Simulation summary

Task: estimate the DFT-PBE result for Sn3Si (space group P3m1) (-3% biaxial strain in the (0001) plane).
Answer: lattice parameter a 4.341 angstrom, length of lattice vector c 22.63 angstrom, ρ_calc 5.183 g/cm3, nearest-neighbor distance averaged over all atoms 2.680 angstrom, minimum first-shell distance around Si 2.614 angstrom and distance from Si to its farthest first-shell neighbor 2.647 angstrom

Task: estimate the rev-vdW-DF2 result for AlB5As6 (space group Amm2).
Answer: formation enthalpy 0.47 eV/atom

Task: estimate the DFT-PBEsol result for cubic ScN (at 5 GPa).
Answer: mean atomic volume 10.9 Å^3/atom
In the lab, ScN (Fm-3m) at ambient pressure shows a volume of 10.94 Å³/atom (diffraction).

Task: estimate the hybrid DFT (HSE06) result for Ge2STe (space group Pm) (+1.6% biaxial strain in the (100) plane).
Answer: calculated minimum direct energy gap 0.665 eV